According to DFT (PBE), CsCl-type CaPd [Pm-3m] has a ΔE_f of -0.66 eV/atom.
According to SCAN, rhombohedral HfTiCN [R3m] has a density of states within about 0.2 eV of the Fermi energy of 0.291 states/eV per atom and a mean Fermi speed of 6.758 10⁵ m/s.
At the r2SCAN meta-GGA level, trigonal disilicon carbide [P-3m1] shows a density of states within about 0.2 eV of the Fermi energy of 0.143 states/eV per atom.
At the DFT (PBEsol) level, YAgTi2O6 [Pmn21] shows a ΔE_f of -2.81 eV/atom.
According to DFT (PBE), monoclinic LaSbO3 [P21/m] (on the lattice of LaAsO3) has an average nearest-neighbor distance of 2.065 angstrom and a mean Sb-site bond distance (CN = 3) of 1.979 angstrom.
According to Tersoff (force field), rhombohedral GeSi13 [R3m] (+3.6% biaxial strain in the (0001) plane) has a mean atomic volume of 21.3 A^3/atom.
According to DFT (PBEsol), CsO3Cl [P21/m] has a lowest ω_opt(Γ) (< 0 if imaginary) of 28.75 cm⁻¹, a mean electronic dielectric constant ε_∞ of 2.318 and a directionally averaged long-wavelength refractive index of 1.523. Experiment gives CsO3Cl (R3m) a refractive index of 1.508 (powder, at 589 nm, along c, grain immersion in white light).
According to DFT (PBE), Hf2ZrNbO8 [R3m] (remark: doubtful) has a density of states within about 0.4 eV of the Fermi energy of 0.325 states/eV per atom.
At the optB88-vdW level, monoclinic Zr6C5N [C2/m] (on the lattice of Ti6C5N) shows a calculated band gap of 0.00 eV.
At the MACE-MPA-0 (machine-learned potential) level, orthorhombic TaNbMo2Ni12 [Pmm2] shows a compression modulus of 222 GPa.
At the DFT-LDA level, L10-ordered MnGa (at 3 GPa) shows a mean atomic volume of 12.2 A^3/atom.
According to DFT (PBEsol), trigonal EuSnN2 [P3m1] has a mean Fermi speed of 0.878 10⁵ m/s and a highest spin moment of any atom of 6.455 μ_B.
At the PBE+D4 level, rhombohedral MgCdZn3Te5 [R3m] shows a ΔE_f of -0.46 eV/atom.
At the DFT (PBEsol) level, a nanosheet of TaSnS4 shows an average nearest-neighbor distance of 2.493 angstrom, a height difference Δz between the highest and lowest atoms of 3.154 angstrom, a lattice parameter along the a axis of 3.478 angstrom, a b-axis lattice constant of 12.40 angstrom and a mean S-site bond distance (CN = 3) of 2.517 angstrom.
At the DFT (PBEsol) level, Au2Pb [Fd-3m] shows a mean atomic volume of 21.2 A^3/atom. As measured, it has a volume of 20.75 Å³/atom (diffraction).
According to DFT (PBEsol), cubic BaTiO3 [Pm-3m] (+1% uniaxial strain along [110]) (remark: doubtful) has a reciprocal of the direction-averaged inverse hole effective mass of 1.131 m_e.
According to DFT (PBEsol), orthorhombic IrNiGeSi [Pmc21] has a lattice parameter along the a axis of 3.426 angstrom, a b-axis lattice constant of 5.915 angstrom, a unit-cell parameter c of 5.407 angstrom, a density of 10.65 g cm⁻³, an average nearest-neighbor distance of 2.354 angstrom and a distance from germanium to the closest atom in its first coordination shell of 2.347 angstrom.
According to optB88-vdW, trigonal TiTaNbC3 [P3m1] has a mean atomic volume of 10.9 A^3/atom.
According to DFT (PBEsol), monoclinic FeCo2Ni3 [C2/m] (at 20 GPa) has a mean atomic volume of 9.8 A^3/atom.
At the PET-OMat-S+D3(BJ) (machine-learned potential) level, pyrochlore Y2Mn2O7 (-0.75% uniaxial strain along [001]) shows a total energy per atom referenced to zero strain of 0.536 meV per atom and a uniaxial stress σ (positive in tension) of -2.028 GPa.
At the DFT (PBE) level, a nanosheet of ZrPtS4 (+1% uniaxial strain in its plane, at right angles to a shortest lattice vector) shows a calculated lowest direct bandgap of 1.066 eV.
According to PET-OMAD-S (machine-learned potential), trigonal GaInAsSb [P3m1] (+1.5% biaxial strain in the (0001) plane, other dimensions held) has a total energy per atom referenced to zero strain of 4.384 meV per atom and a mean in-plane stress σ_∥ (positive = tensile) of 1.611 GPa.
According to DFT (PBE), KMo3S3 [P63/m] (-1.5% biaxial strain in the (0001) plane) has a mean atomic volume of 21.6 A^3/atom.
According to PET-OMAD-S (machine-learned potential), B2 ruthenium monoaluminide [Pm-3m] (-4.5% uniaxial strain along [001], other dimensions held) has a total energy per atom referenced to zero strain of 27.91 meV per atom and a uniaxial stress σ (positive in tension) of -16.20 GPa.